Computed values

Calculations on the (10-10) face of WN [P6$_3$mc] (7.5 Å film) with DFT-PBE yield a work function of 4.13 eV. Experimentally, WN (phase not stated) has a work function of 5 eV (capacitor top electrode material).
Calculations on the (110) surface of CaMgGe [F-43m] (19.2 Å film) with WC yield an ionization potential of 3.21 eV.
Calculations on the neutral Si vacancy (site 3 of 3) in Pb$_3$GeSi$_3$C$_5$ [P3m1] (36-atom cell) with DFT (r2SCAN) (remark: doubtful) yield a net spin moment of the cell of 0.500 μB and a largest spin moment on one atom of 0.034 μB.
Calculations on the (110) face of LaSO [Cmce] (8.2 Å film) with PBE+D3(BJ) yield an electron affinity of 1.84 eV.
Calculations on the (010) face of Al$_2$GaYN$_4$ [C2/m] (7.7 Å film) with DFT-PBEsol yield a calculated band gap of 0.00 eV.
Calculations on the (110) surface of rock-salt InN [Fm-3m] (6.7 Å film) with DFT-PBE yield a surface energy of 1.35 J/m2.
With DFT (LDA), we obtain for a neutral H interstitial defect in tetragonal TiPbO$_3$ [P4mm] (30-atom cell) (remark: doubtful) a net spin moment of the cell of 0.000 μB and a largest spin moment on one atom of 0.000 μB.
Calculations on ZrGeO$_4$ [Cmmm] with DFT (r2SCAN) yield a volume of 11.1 Å³/atom. Measurements on ZrGeO4 (I41/a) find a volume of 10.41 Å³/atom (diffraction).